First-principles data

CrThS3 (space group Pnma) was studied in HSE06, where its electronic part of the relative permittivity (ε$_{el}$) equals 7.96, its real part of the refractive index equals 2.82, its optical birefringence equals 0.165, its sub-bandgap reflectance equals 0.227 and its electronic part of the polarisability (α$_{el}$) equals 17.4 Å³ per formula unit.
Within r²SCAN and r²SCAN+rVV10, Ba$_{4}$AsPO (space group Cmcm, no. 63) (remark: has imaginary modes) is found to have an electronic part of the relative permittivity (ε$_{el}$) of 7.49, a real part of the refractive index of 2.74, an optical birefringence of 0.092, a sub-bandgap reflectance of 0.216, an electronic part of the polarisability (α$_{el}$) of 36.5 Å³ per formula unit and a maximum polar LO phonon wavenumber of 311 cm-1.
Bi$_{2}$OS$_{2}$ (space group P4/nmm, no. 129) was studied in HSE06, where its electronic part of the relative permittivity (ε$_{el}$) equals 12.6, its real part of the refractive index equals 3.56, its optical birefringence equals 1.025, its sub-bandgap reflectance equals 0.315 and its electronic part of the polarisability (α$_{el}$) equals 20.6 Å³ per formula unit.
Within GGA-PBEsol, hexagonal gadolinium sesquioxide (space group P$\bar{3}$m1, no. 164) is found to have an electronic part of the relative permittivity (ε$_{el}$) of 5.04, an ionic dielectric constant ε$_{ion}$ of 17.5, a real part of the refractive index of 2.24, an optical birefringence of 0.041, a sub-bandgap reflectance of 0.147 and an electronic part of the polarisability (α$_{el}$) of 9.48 Å³ per formula unit. In the lab, Gd2O3 (C, Ia-3) shows a refractive index of 1.977 (at 589 nm). In the lab, Gd2O3 (Ia-3) shows an electronic permittivity of 4.4 (square of refractive index).
manganese tin oxide (Mn$_{4}$SnO$_{8}$) (space group C2/m, no. 12) was studied in HSE06, where its electronic part of the relative permittivity (ε$_{el}$) equals 4.45, its real part of the refractive index equals 2.11, its optical birefringence equals 0.384, its sub-bandgap reflectance equals 0.127 and its electronic part of the polarisability (α$_{el}$) equals 20.3 Å³ per formula unit.
Tb3Si2S8I (space group C2/c) was studied in HSE06, where its electronic part of the relative permittivity (ε$_{el}$) equals 5.85, its real part of the refractive index equals 2.42, its optical birefringence equals 0.033, its sub-bandgap reflectance equals 0.172 and its electronic part of the polarisability (α$_{el}$) equals 46.7 Å³ per formula unit.
Na$_{5}$Pr$_{4}$Si$_{4}$O$_{16}$F (space group I$\bar{4}$, no. 82) was studied in HSE06, where its electronic part of the relative permittivity (ε$_{el}$) equals 2.90, its real part of the refractive index equals 1.70, its optical birefringence equals 0.008, its sub-bandgap reflectance equals 0.068 and its electronic part of the polarisability (α$_{el}$) equals 36.8 Å³ per formula unit.
Within r²SCAN, TlSbF$_{4}$ (space group P2$_{1}$/c, no. 14) is found to have an electronic part of the relative permittivity (ε$_{el}$) of 3.05, an ionic dielectric constant ε$_{ion}$ of 14.9, a real part of the refractive index of 1.75, an optical birefringence of 0.074, a sub-bandgap reflectance of 0.074 and an electronic part of the polarisability (α$_{el}$) of 10.3 Å³ per formula unit.
RbMoO(PO$_{4}$)Cl (space group P4/nmm, no. 129) was studied in HSE06, where its electronic part of the relative permittivity (ε$_{el}$) equals 2.82, its real part of the refractive index equals 1.68, its optical birefringence equals 0.064, its sub-bandgap reflectance equals 0.064 and its electronic part of the polarisability (α$_{el}$) equals 14.3 Å³ per formula unit.
Within r²SCAN, SrLaTa$_{2}$O$_{3}$N$_{3}$ (space group P1, no. 1) is found to have an electronic part of the relative permittivity (ε$_{el}$) of 7.17, an ionic dielectric constant ε$_{ion}$ of 96.0, a real part of the refractive index of 2.68, an optical birefringence of 0.343, a sub-bandgap reflectance of 0.208 and an electronic part of the polarisability (α$_{el}$) of 21.3 Å³ per formula unit.
Within HSE06, SrZrO3 (space group Pnma) is found to have an electronic part of the relative permittivity (ε$_{el}$) of 4.01, a real part of the refractive index of 2.00, an optical birefringence of 0.008, a sub-bandgap reflectance of 0.112 and an electronic part of the polarisability (α$_{el}$) of 8.31 Å³ per formula unit.
Within r²SCAN, brownmillerite-type Sr$_{2}$In$_{2}$O$_{5}$ is found to have an electronic part of the relative permittivity (ε$_{el}$) of 3.86, an ionic dielectric constant ε$_{ion}$ of 9.07, a real part of the refractive index of 1.97, an optical birefringence of 0.040, a sub-bandgap reflectance of 0.106 and an electronic part of the polarisability (α$_{el}$) of 16.4 Å³ per formula unit.
Within HSE06, dwornikite (NiSO$_{4}$·H$_{2}$O) is found to have an electronic part of the relative permittivity (ε$_{el}$) of 2.72, a real part of the refractive index of 1.65, an optical birefringence of 0.078, a sub-bandgap reflectance of 0.060 and an electronic part of the polarisability (α$_{el}$) of 7.48 Å³ per formula unit.
indium aluminum fluoride (InAlF$_{4}$) (space group C2/c, no. 15) was studied in HSE06, where its electronic part of the relative permittivity (ε$_{el}$) equals 3.18, its real part of the refractive index equals 1.78, its optical birefringence equals 0.277, its sub-bandgap reflectance equals 0.079 and its electronic part of the polarisability (α$_{el}$) equals 8.08 Å³ per formula unit.
Within HSE06, manganese molybdenum oxide (Mn$_{2}$Mo$_{3}$O$_{8}$) (space group P6$_{3}$mc, no. 186) is found to have an electronic part of the relative permittivity (ε$_{el}$) of 5.86, a real part of the refractive index of 2.42, an optical birefringence of 0.487, a sub-bandgap reflectance of 0.172 and an electronic part of the polarisability (α$_{el}$) of 22.1 Å³ per formula unit. In experiments on it, the electronic permittivity is 4 (single crystal, along c, oscillator fit of polarised infrared reflectivity).
barium molybdenum oxide (BaMoO$_{3}$) (space group Cm, no. 8) was studied in r²SCAN+U and HSE06 (remark: has imaginary modes), where its electronic part of the relative permittivity (ε$_{el}$) equals 8.10, its real part of the refractive index equals 2.85, its optical birefringence equals 0.794, its sub-bandgap reflectance equals 0.230, its electronic part of the polarisability (α$_{el}$) equals 12.2 Å³ per formula unit and its maximum polar LO phonon wavenumber equals 695 cm-1.
Within HSE06, distorted perovskite strontium hafnium sulfide is found to have an electronic part of the relative permittivity (ε$_{el}$) of 6.80, a real part of the refractive index of 2.61, an optical birefringence of 0.059, a sub-bandgap reflectance of 0.199 and an electronic part of the polarisability (α$_{el}$) of 18.3 Å³ per formula unit.
Within HSE06, NbSe$_{2}$Cl$_{2}$ (space group P$\bar{1}$, no. 2) is found to have an electronic part of the relative permittivity (ε$_{el}$) of 5.38, a real part of the refractive index of 2.32, an optical birefringence of 0.372, a sub-bandgap reflectance of 0.158 and an electronic part of the polarisability (α$_{el}$) of 16.8 Å³ per formula unit.
Within HSE06, Ca$_{3}$Al$_{3}$SbSi$_{2}$O$_{14}$ (space group P321, no. 150) is found to have an electronic part of the relative permittivity (ε$_{el}$) of 2.87, a real part of the refractive index of 1.69, an optical birefringence of 0.012, a sub-bandgap reflectance of 0.066 and an electronic part of the polarisability (α$_{el}$) of 25.1 Å³ per formula unit.
Within HSE06, BaZr$_{3}$O$_{4}$F$_{6}$ (space group Fm$\bar{3}$m, no. 225) is found to have an electronic part of the relative permittivity (ε$_{el}$) of 3.37, a real part of the refractive index of 1.84, an optical birefringence of 0.000, a sub-bandgap reflectance of 0.087 and an electronic part of the polarisability (α$_{el}$) of 17.7 Å³ per formula unit.
Zn$_{2}$GeSe$_{4}$ (space group I$\bar{4}$, no. 82) was studied in r²SCAN, where its electronic part of the relative permittivity (ε$_{el}$) equals 7.18, its ionic dielectric constant ε$_{ion}$ equals 3.02, its real part of the refractive index equals 2.68, its optical birefringence equals 0.016, its sub-bandgap reflectance equals 0.208 and its electronic part of the polarisability (α$_{el}$) equals 26.9 Å³ per formula unit.
Within r²SCAN and HSE06, copper zirconium titanium oxide (CuZrTiO$_{5}$) (space group P2$_{1}$2$_{1}$2$_{1}$, no. 19) is found to have an electronic part of the relative permittivity (ε$_{el}$) of 4.86, an ionic dielectric constant ε$_{ion}$ of 16.8, a real part of the refractive index of 2.20, an optical birefringence of 0.129, a sub-bandgap reflectance of 0.141 and an electronic part of the polarisability (α$_{el}$) of 11.9 Å³ per formula unit.
WMo$_{2}$Te$_{2}$Se$_{4}$ (space group P3m1, no. 156) was studied in HSE06, where its electronic part of the relative permittivity (ε$_{el}$) equals 12.6, its real part of the refractive index equals 3.55, its optical birefringence equals 1.569, its sub-bandgap reflectance equals 0.314 and its electronic part of the polarisability (α$_{el}$) equals 39.1 Å³ per formula unit.
CaCu2SnS4 (space group I-42m) was studied in HSE06, where its electronic part of the relative permittivity (ε$_{el}$) equals 5.94, its real part of the refractive index equals 2.44, its optical birefringence equals 0.047, its sub-bandgap reflectance equals 0.175 and its electronic part of the polarisability (α$_{el}$) equals 26.4 Å³ per formula unit.